When MgFe17Hg4Zn4 (space group P4/m, tetragonal) is calculated with r2SCAN, the net magnetization is 1.78 μB per atom.
When the (100) Sn2Nb2O7 surface (space group Iba2, orthorhombic) is calculated with r2SCAN, the IP is 5.17 eV.
We ran r2SCAN on VSbO5 (space group Pnna, orthorhombic) and found that its theoretical minimum direct energy gap is 2.39 eV.
We ran r2SCAN on a neutral Fe monovacancy (VFe) in MnFe5Si4 (space group R-3m, rhombohedral) (Fe-rich) and found that its E_form is 0.64 eV.
When La2IrO6 (space group P212121) is calculated with HSE06, the theoretical bandgap is 2.17 eV.
We ran r2SCAN on a dilute O solute in Tb4Zr2N5 (space group P-3m1, trigonal) and found that its N-site substitutional solution enthalpy of O is -7.32 eV, its E_sol(O_N) at the solubility limit is -0.39 eV and its volume change per O atom substituting for N is -2.4 Å3.
We ran r2SCAN+rVV10 on Na6SrTh6F30 (space group R-3, rhombohedral) and found that its density is 6.03 g cm⁻³, its energy relative to competing phases is 33 meV per atom and its cohesive energy is 5.69 eV/atom.
When Ti8Co15Si8 (space group F-43m) is calculated with r2SCAN, the bulk modulus is 212 GPa.
When the (111) La3BiO surface (space group Pm-3m, cubic) is calculated with r2SCAN+rVV10, the surface energy σ is 0.99 J/m^2.
When NaCdAlF6 (space group P6322, hexagonal) is calculated with r2SCAN+rVV10, the heat of formation is -3.23 eV/atom.
We ran HSE06 on K2(NO2)(NO3) (space group P1, triclinic) and found that its theoretical bandgap is 4.54 eV.
We ran r2SCAN on Ag3ReO6 (space group R-3, rhombohedral) and found that its theoretical bandgap is 0.00 eV.
We ran r2SCAN on Ba3Cu4Si2 (space group Cmmm, orthorhombic) and found that its net magnetization is 0.00 μB per atom.
We ran r2SCAN+rVV10 on SbAsO3 (space group Cc) and found that its sliding barrier ΔE_slide is 2.73 meV/Å^2 and its barrier height for layer gliding (at the higher-barrier gap where there are two) is 2.73 meV/Å^2.
When Sr4Se3S (space group Pm-3m) is calculated with HSE06, the theoretical bandgap is 3.14 eV.
We ran r2SCAN on a neutral Ir monovacancy (VIr) in PaIrSn (space group F-43m, cubic) (Ir-rich) and found that its E_form is 2.51 eV.
We ran r2SCAN+rVV10 on the (001) zirconium(II) bromide surface (space group P-1, triclinic) and found that its surface energy σ is 0.21 J/m^2.
We ran HSE06 on Ruddlesden-Popper Sr2TiO4 (space group I4/mmm) and found that its theoretical minimum direct energy gap is 3.72 eV and its theoretical Eg (with SOC) is 3.54 eV. In the lab, it shows a band gap of 3.46 eV (K2MgF4-type layered perovskite, powder, diffuse reflectance spectroscopy).
When CsSc4GeN3 (space group Cmcm, orthorhombic) is calculated with r2SCAN, the net magnetization is 0.00 μB per atom.
When NaAg3Hg2Ge2S8 (space group P-4, tetragonal) is calculated with r2SCAN, the heat of formation is -0.42 eV/atom.
We ran r2SCAN on Hf2As4O13 (space group P21, monoclinic) and found that its volume is 15.9 Å³/atom.
When Cs7MgTe5F23 (space group P-1, triclinic) is calculated with DD-RSH-CAM, the bandgap calculated with the DD-RSH-CAM functional is 4.93 eV.
We ran TASK on GaAl3N4 (space group Pmn21, orthorhombic) and found that its theoretical direct–fundamental bandgap difference (TASK) is 0.00 eV.
We ran PBEsol on Ni12Ga4B (space group P4/mmm, tetragonal) and found that its density is 8.99 g cm⁻³, its energy relative to competing phases is 3 meV per atom and its N(EF) is 0.71 per eV per atom.
We ran r2SCAN on Pt2Ge (space group I4/mmm, tetragonal) and found that its volume is 16.6 Å³/atom.
When the (013) TiTa3Si2 surface (space group F222, orthorhombic) is calculated with r2SCAN, the electron work function is 4.34 eV.
We ran r2SCAN on Zr2TaRe3 (space group R-3m, rhombohedral) and found that its density is 14.14 g cm⁻³, its energy relative to competing phases is 13 meV per atom, its cohesive energy is 7.39 eV/atom and its N(EF) is 0.63 per eV per atom.
We ran r2SCAN on dipotassium trithionate (space group Pnma, orthorhombic) and found that its density is 2.33 g cm⁻³, its energy relative to competing phases is 41 meV per atom and its cohesive energy is 4.11 eV/atom. Measurements on K2S3O6 (Pnma) find a density of 2.304 g/cm³ (orthorhombic).
We ran HSE06 on Bi2Mg9O9 (space group Cmme, orthorhombic) and found that its theoretical bandgap is 0.00 eV.
When Y2Zr7P10 (space group C2/m) is calculated with r2SCAN, the density is 4.86 g cm⁻³, the energy relative to competing phases is 53 meV per atom, the cohesive energy is 5.81 eV/atom and the N(EF) is 0.32 per eV per atom.
When Ba2CaTe3 (space group P-3m1) is calculated with r2SCAN+rVV10, the net magnetization is 0.00 μB per atom.
When ZnBeTe2 (space group I-42d, tetragonal) is calculated with derived from a search for surface states (r2SCAN+rVV10) (remark: may differ on a face or cut of like energy), the surface-to-bulk band gap ratio (semilocal DFT) is 94 %.